First-principles data

formula, space group, case, theory, remark, result, experiment
monoclinic rhodium orthophosphate, C2/m, -, TASK, -, calculated bandgap 0.93 eV, -
tetragonal copper indium ditelluride, P41212, -, HSE, -, calculated minimum direct energy gap 1.04 eV, "CuInTe2 (I-42d): band gap 0.93 eV (polycrystal, 295 K, diffuse reflectance)"
orthorhombic Bi2CuSr7, Cmc21, -, r2SCAN+rVV10, -, density 4.47 g/cm^3; energy above the convex hull of competing phases 69 meV/atom; E_coh per atom 2.81 eV per atom; density of states at the Fermi energy 0.15 per eV per atom, -
cubic CaBaLiKH6, F-43m, -, "an estimate of Ce³⁺'s light (r2SCAN+U ΔSCF and a learned potential's force constants, scaled to measurement)", in a strongly distorted host, predicted energy of the 5d–4f luminescence of Ce³⁺ 1.33 eV, -
In4SnSe2S6, R3m, -, r2SCAN+rVV10, -, bulk modulus K 55 GPa, -
tetragonal AlPt8PdCo4Fe2, P4/mmm, -, r²SCAN, the magnetic order is undecided, largest atomic magnetic moment 3.29 Bohr magnetons; magnetization 0.91 T; abs((N_↑ − N_↓)/(N_↑ + N_↓)) at EF 53 %; min(E_non-FM) − EFM 1 meV per magnetic atom, -
HfTe4, P4/mcc, -, r2SCAN+rVV10, -, shear modulus G 25 GPa; tensile modulus 60 GPa, -
cubic AlCu, Pm-3m, -, r²SCAN, -, density 5.82 g/cm^3; energy above the convex hull of competing phases 69 meV/atom; E_coh per atom 3.91 eV per atom; density of states at the Fermi energy 0.26 per eV per atom, AlCu (body-centered orthorhombic): density 5.13 g/cm³
triclinic Ti11Zr3Au2Sr16O48, P1, -, r2SCANh, -, formation enthalpy -3.20 eV per atom, -
monoclinic ScSbO4, P21/c, -, r2SCAN+rVV10, -, CB to CB+1 separation ΔE at the CBM k-point 1.01 eV; minimum energy spacing between the highest and second-highest valence bands near the band edge 0.28 eV; mh* along the lightest direction 1.84 m_0; effective hole mass mh* along the direction of largest mass 2.06 m_0; magnitude of the exchange splitting of the valence band edge 0.00 eV; vertical energy spacing from the valence band edge to the next band below 0.35 eV, -
Sc2Zr3Ir3Cu2Sn2Sb3, Imm2, -, r2SCANh, -, calculated bandgap 1.02 eV, -
tetragonal Ni8Y3Ge8, I4/mmm, compare: mixture, DFT-LDA, -, volume V calculated within the local density approximation (LDA) 14.51 Å^3/atom; formation energy in the local density approximation -0.646 eV per atom, -
Zr3AsN3, P-31m, (0001) surface, r²SCAN, -, γ_surf 0.99 J/m^2, -
Ni3Mo2Si Laves phase, -, -, r²SCAN, -, density 9.11 g/cm^3; energy above the convex hull of competing phases 7 meV/atom; E_coh per atom 5.33 eV per atom; density of states at the Fermi energy 0.72 per eV per atom, -
CrB-type tantalum monoboride(131) surface, -, -, GGA-PBEsol, -, work function φ 3.80 eV, TaB (Cmcm): work function 2.9 eV
orthorhombic PdBaNa, Pnma, -, r²SCAN, -, net spin moment 0.00 μB per atom, -
monoclinic Mo5WY6O18, P21, -, r2SCAN+U, -, density 6.64 g/cm^3, -
triclinic V9Te8, P1, -, r2SCAN+rVV10, -, elongation of the equilibrium crystal shape 2.4; flatness of the minimum-surface-energy crystal shape 1.02; fraction of the Wulff shape covered by the predominant {hkl} family 38 %; average surface energy of the equilibrium crystal shape 0.58 J/m^2; energy of formation for a particle 5 nanometres in size -0.405 eV per atom; equilibrium morphology sphericity 0.79, -
Rb2Na, P63/mmc, (0001) surface, r2SCAN+rVV10, -, γ_surf 0.12 J/m^2, -
rhombohedral CuYSb, R3m, -, r²SCAN, -, mean atomic volume 22.1 Å^3/atom, -
tetragonal Al2Ni13Te5, I4/m, -, r²SCAN, -, density 7.25 g/cm^3; energy above the convex hull of competing phases 15 meV/atom; E_coh per atom 4.24 eV per atom; density of states at the Fermi energy 0.52 per eV per atom, -
rhombohedral Gd2KH2S2, R-3m, -, r²SCAN, -, formation enthalpy -1.51 eV per atom, -
NaGe30MoTe8Se24, R3m, -, r2SCAN+rVV10, -, shear modulus G 23 GPa; tensile modulus 56 GPa, -
β-HfMo2O8, C2/c, (001) surface, r²SCAN, -, γ_surf 0.59 J/m^2, -